{"compound": "Sn3SSe5", "space_group": "R3", "system": "applied [1-100]–[11-20] shear of +1.2%", "experimental value": "unstrained Sn3SSe5 (alloy, P-3m1): optical gap 1.41 eV (300 K, piezoreflectance)", "method": "LDA", "calculated lowest direct bandgap [eV]": 0.710}
{"compound": "K2NaNbO4", "space_group": "I-4", "method": "HISS+SOC", "calculated lowest direct bandgap [eV]": 6.286}
{"compound": "K3Cl2Br", "space_group": "P-3m1", "method": "r²SCAN0", "calculated lowest direct bandgap [eV]": 6.763}
{"compound": "GaPSSe3", "space_group": "P1", "method": "HSE", "calculated lowest direct bandgap [eV]": 2.994}
{"compound": "KYS2", "space_group": "R-3m", "system": "+1% biaxial strain in the (11-20) plane", "method": "r²SCAN+D3(BJ)-ATM", "calculated lowest direct bandgap [eV]": 3.382}
{"compound": "SiS2", "space_group": "C2221", "method": "HSE", "calculated lowest direct bandgap [eV]": 3.826}
{"compound": "BeZn3Hg2S5Se", "space_group": "Cm", "method": "r²SCAN-L", "calculated lowest direct bandgap [eV]": 0.958}
{"compound": "GaPbIO6", "space_group": "P312", "system": "under biaxial strain of -0.5% in the (0001) plane", "method": "DD-r²SCANH", "calculated lowest direct bandgap [eV]": 4.490}
{"compound": "anatase TiO2", "space_group": "I41/amd", "system": "+1.5% shear strain between [001] and [100]", "experimental value": "unstrained TiO2 (anatase, I41/amd): smallest direct gap 3.5 eV", "method": "MGGAC", "calculated lowest direct bandgap [eV]": 3.161}
{"compound": "CuAlSTe", "space_group": "Cc", "system": "(001) biaxial strain, ε_∥ = +3%, ε_⊥ = 0", "method": "CAM-B3LYP+SOC", "calculated lowest direct bandgap [eV]": 4.824}
{"compound": "Al2TeSe4", "space_group": "I4/m", "system": "uniaxially strained by -2% along [110]", "method": "HSE", "calculated lowest direct bandgap [eV]": 2.624}
{"compound": "Pb4SnS4Se", "space_group": "R-3m", "system": "+2% biaxial strain in the (0001) plane", "method": "HISS", "calculated lowest direct bandgap [eV]": 0.770, "strain energy [meV atom⁻¹]": 5.715, "avg. in-plane stress (+ = tension) [GPa]": 1.713}
{"compound": "hexagonal delafossite ScCuO2", "system": "uniaxially strained by -1% along [0001]", "experimental value": "unstrained ScCuO2 (3-layer polytype, R-3m): optical gap 3.88 eV (powder, UV-vis absorption spectra)", "method": "HSE", "calculated lowest direct bandgap [eV]": 3.743}
{"compound": "YSc2InN4", "space_group": "Pmmm", "system": "(010) biaxial strain, ε_∥ = +2.25%, ε_⊥ = 0", "method": "HSE", "calculated lowest direct bandgap [eV]": 1.775}
{"compound": "RbScSe2", "space_group": "P-3m1", "system": "on the lattice of KScSe2", "method": "DD-RSH-CAM", "calculated lowest direct bandgap [eV]": 3.255}
{"compound": "Sc2AlGaN4", "space_group": "C2/m", "system": "+2.4% biaxial strain in the (001) plane, other dimensions held", "method": "DD-r²SCANH", "calculated lowest direct bandgap [eV]": 2.877}
{"compound": "CsKWO2F4", "space_group": "Cm", "system": "under biaxial strain of +1.5% in the (001) plane", "method": "HSE", "calculated lowest direct bandgap [eV]": 4.695}
{"compound": "barium peroxide", "space_group": "Cmcm", "method": "sX-LDA", "calculated lowest direct bandgap [eV]": 4.119}
{"compound": "P2Se3", "space_group": "P-3m1", "system": "on the lattice of As2Se3", "method": "rMGGAC", "calculated lowest direct bandgap [eV]": 0.796}
{"compound": "AlInGaBAs4", "space_group": "Pm", "system": "pressurized to 1.5 GPa", "method": "vdW-DF-C09", "calculated lowest direct bandgap [eV]": 0.391}
{"compound": "Na2HgSiS2Se2", "space_group": "C2", "method": "HSE", "calculated lowest direct bandgap [eV]": 2.491}
{"compound": "strontium peroxide", "space_group": "Pa-3", "method": "r²SCAN", "calculated lowest direct bandgap [eV]": 3.581}
{"compound": "KAgSe", "space_group": "P4/nmm", "system": "applied [001]–[110] shear of +5.4%", "method": "HSE", "calculated lowest direct bandgap [eV]": 1.361, "strain energy [meV atom⁻¹]": 3.170, "shearing stress [GPa]": 0.711}
{"compound": "GaAlN2", "space_group": "R-3m", "system": "pressurized to 9 GPa", "method": "CAM-B3LYP", "calculated lowest direct bandgap [eV]": 7.654}